Calculations on ordered Hf<sub>0.75</sub>Zr<sub>0.25</sub>O<sub>2</sub> (P-4m2, no. 115) with MS2 (remark: doubtful) yield a directional harmonic mean hole mass ⟨1/m<sub>h</sub>*⟩⁻¹ of 1.237 mₑ.
Calculations on Ca<sub>2</sub>TiSnO<sub>6</sub> (P4mm, no. 99) with SCAN (remark: doubtful) yield an effective mass of electrons of 0.73 mₑ.
Calculations on BN (P-6m2, no. 187) (+2% biaxial strain in the (0001) plane) with DFT-LDA yield a lowest Γ-point phonon frequency excluding acoustic modes (imaginary reported as negative) of 56.23 1/cm.
Calculations on Nb<sub>3</sub>MoS<sub>7</sub>Se (P3m1, no. 156) (+1.5% biaxial strain in the (0001) plane) with DFT-LDA yield a volume per atom of 19 A^3/atom.
Calculations on BiSb<sub>3</sub>Se<sub>3</sub>Te<sub>3</sub> (R3m, no. 160) (+1.6% biaxial strain in the (001) plane) with vdW-DF2 (remark: doubtful: the gap is so narrow that the bands may be crossed or inverted) yield a calculated energy band gap of 0.1 eV.
With PET-OMat-S+D3(BJ) (machine-learned potential), we obtain for Bi2In4SeTe8 (Cm) a formation energy from the elements of -0.3 eV per atom.
Calculations on Al<sub>3</sub>NAs<sub>2</sub> (I-4m2, no. 119) with r²SCAN yield a volume per atom of 18 A^3/atom.
With PET-OMAD-S (machine-learned potential), we obtain for Zr<sub>3</sub>Si<sub>3</sub>N<sub>8</sub> (R3, no. 146) (+2.4% biaxial strain in the (0001) plane) a strain-induced change in total energy of 9.941 meV/atom and an avg. in-plane stress (+ = tension) of 5.576 GPa.
With PET-MAD-S 1.6 (machine-learned potential), we obtain for CsZnF<sub>3</sub> (Pm-3m, no. 221) a volume per atom of 15 A^3/atom.
With DFT-LDA, we obtain for InAl<sub>3</sub>PAs<sub>3</sub> (Pm, no. 6) (-0.8% uniaxial strain along [001]) a calculated energy band gap of 1.0 eV.
Calculations on Zn<sub>3</sub>CdSn<sub>2</sub>O<sub>8</sub> (Pm, no. 6) (-1.2% uniaxial strain along [001]) with AM05 yield a calculated smallest direct gap of 0.771 eV.
Calculations on Mn<sub>2</sub>ZrTiO<sub>6</sub> (R3, no. 146) with LAK yield an effective mass of electrons of 2.58 mₑ.
With GGA-PBE, we obtain for CsLaTiNbO<sub>6</sub> (F-43m, no. 216) (remark: doubtful: it includes the strain energy of another functional's geometry) a formation energy from the elements of -2.7 eV per atom.
Calculations on ordered AlAs<sub>0.5</sub>Sb<sub>0.5</sub> (P3m1, no. 156) (-3% biaxial strain in the (0001) plane) with r²SCAN yield an ε<sub>⊥</sub> (normal to the (0001) plane) of 1.357 %.
With GGA-PBEsol, we obtain for LaLuCO (R3m, no. 160) a volume per atom of 16 A^3/atom.
Calculations on hcp Ag (P6<sub>3</sub>/mmc, no. 194) (+0.5% uniaxial strain along [0001]) with GGA-PBE (remark: without LO-TO splitting) yield a highest Γ-point phonon frequency of 156 1/cm.
Calculations on Au<sub>2</sub>ScGaS<sub>4</sub> (P-3m1, no. 164) with r2SCAN+D3(BJ) (remark: without LO-TO splitting) yield a highest Γ-point phonon frequency of 442 1/cm.
Calculations on ordered CoGe<sub>0.5</sub>Si<sub>0.5</sub> (P2<sub>1</sub>, no. 4) (-1.2% uniaxial strain along [001]) with GGA-PBEsol yield a d<sub>max</sub> from Si to its first coordination shell of 2.798 Å and an average lateral strain of 0.370 %.
With r2SCAN+D3(BJ)-ATM, we obtain for ordered Al<sub>0.5</sub>Ga<sub>0.5</sub>Sb (P3m1, no. 156) an effective mass of electrons of 0.07 mₑ.
Calculations on rock-salt HfN (-1.6% biaxial strain in the (001) plane) with GGA-PBE yield a lowest Γ-point phonon frequency excluding acoustic modes (imaginary reported as negative) of 470.0 1/cm.
Calculations on Ca<sub>3</sub>CdO<sub>4</sub> (Cmmm, no. 65) with r²SCAN yield a volume per atom of 14 A^3/atom.
With r²SCAN, we obtain for Pb<sub>3</sub>HfTi<sub>2</sub>O<sub>9</sub> (Cmmm, no. 65) (at 4 GPa) a lattice parameter a of 5.615 Å, a unit cell dimension b of 16.84 Å, a c-axis length of 3.993 Å, a mass per unit volume of 9.149 g/cm^3, an average nearest-neighbour interatomic distance of 2.090 Å and a smallest first-neighbour distance of oxygen of 1.907 Å.
With PET-OMat-S (machine-learned potential), we obtain for WVN<sub>2</sub> (C2/c, no. 15) (remark: without LO-TO splitting) a highest Γ-point phonon frequency of 670 1/cm.
With PET-OMat-S (machine-learned potential), we obtain for Ti<sub>3</sub>C<sub>2</sub>Al MAX phase a volume per atom of 13 A^3/atom.
Calculations on GeSiCSn (P3m1, no. 156) with GGA-PBE yield a DOS near E<sub>F</sub> (about ±0.2 eV) of 0.064 states/eV per atom.
With GGA-PBEsol, we obtain for NaAgH<sub>2</sub>O<sub>2</sub> (P2<sub>1</sub>2<sub>1</sub>2, no. 18) (+2% uniaxial strain along [100]) a lattice parameter a of 6.522 Å, a unit cell dimension b of 6.706 Å, a c-axis length of 2.942 Å, a mass per unit volume of 4.255 g/cm^3, an average nearest-neighbour interatomic distance of 1.391 Å and a smallest first-neighbour distance of sodium of 2.302 Å.
Calculations on a nanosheet of Sc<sub>2</sub>SeTe<sub>2</sub> with GGA-PBEsol yield an E<sub>vac</sub> − E<sub>CBM</sub> of 5.0 eV.
With GGA-PBEsol, we obtain for Sc<sub>2</sub>InAlO<sub>6</sub> (R3, no. 146) (at 6 GPa) a static ε<sub>r</sub> of 15.
With GGA-PBEsol, we obtain for Cs<sub>2</sub>KInI<sub>6</sub> (Fm-3m, no. 225) a volume per atom of 47 A^3/atom.
Calculations on LiNbO3-type MgTiO<sub>3</sub> (R3c, no. 161) with GGA-PBEsol yield an incompressibility of 171 GPa. Measurements on MgTiO3 (R-3) find a bulk modulus of 161 GPa (single crystal, high-pressure single-crystal X-ray diffraction).
With PET-OMat-S (machine-learned potential), we obtain for Sc3YGaN5 (Cm) an incompressibility of 167 GPa.
Calculations on BiFeAl₂O₆ (R3) with GGA-PBE (remark: not the ground state) yield a maximum local spin moment of 3.776 μB and a directional harmonic mean hole mass ⟨1/m<sub>h</sub>*⟩⁻¹ of 1.636 mₑ.